{"formula": "PtNiCu6", "sg": "No. 123", "xc": "EAM (force field)", "B0 [GPa]": 147}
{"formula": "CuPt-ordered InP0.5As0.5", "xc": "DFT (PBEsol)", "B0 [GPa]": 59}
{"formula": "Cs2RbTaSe8", "sg": "I-42m", "xc": "DFT (r2SCAN)", "B0 [GPa]": 15}
{"formula": "MgCdZn2Se4", "sg": "No. 6", "xc": "PET-MAD-S 1.6+D3(BJ) (machine-learned potential)", "B0 [GPa]": 56}
{"formula": "Mn3Co6Zn2Sb", "sg": "P-3m1", "xc": "PET-OMat-S (machine-learned potential)", "B0 [GPa]": 161}
{"formula": "B3PAsSb", "sg": "P3m1", "xc": "DFT (LDA)", "B0 [GPa]": 136}
{"formula": "In5PSb4", "sg": "R3m", "xc": "PET-OMat-S (machine-learned potential)", "B0 [GPa]": 40}
{"formula": "ordered AlP0.6Sb0.4", "sg": "No. 160", "xc": "MACE-MPA-0 (machine-learned potential)", "B0 [GPa]": 75}
{"formula": "Bi2Pd", "sg": "No. 139", "xc": "r²SCAN+rVV10", "B0 [GPa]": 60}
{"formula": "ordered In0.5Ga0.5S", "sg": "No. 187", "xc": "PBE+D3(BJ)", "B0 [GPa]": 32}
{"formula": "In2GaAs3", "sg": "P3m1", "xc": "PET-OMAD-S (machine-learned potential)", "B0 [GPa]": 55}
{"formula": "alpha-AlF3", "sg": "No. 167", "xc": "DFT (LDA)", "remark": "doubtful: it relaxed to a cell whose proportions differ from the given one's by over 8%", "B0 [GPa]": 60, "experiment": "bulk modulus = 53.06 GPa (powder, 295 K, diamond-anvil X-ray diffraction)"}
{"formula": "rock-salt AlN", "case": "under an applied pressure of 10 GPa", "xc": "MACE-MPA-0+D3(BJ) (machine-learned potential)", "B0 [GPa]": 302, "experiment": "AlN (Fm-3m) at ambient pressure: bulk modulus = 304 GPa (shock compression equation of state)"}
{"formula": "Na6ZnTl2", "sg": "C2/m", "xc": "PET-MAD-S 1.6 (machine-learned potential)", "remark": "doubtful", "B0 [GPa]": 19}
{"formula": "ordered Si0.5Ge0.5", "sg": "No. 44", "xc": "DFT (PBEsol)", "B0 [GPa]": 81}
{"formula": "rock-salt InN", "sg": "Fm-3m", "xc": "DFT (PBEsol)", "B0 [GPa]": 182, "experiment": "bulk modulus = 163 GPa (rock-salt, high-pressure phase, zero-pressure value, energy-dispersive XRD)"}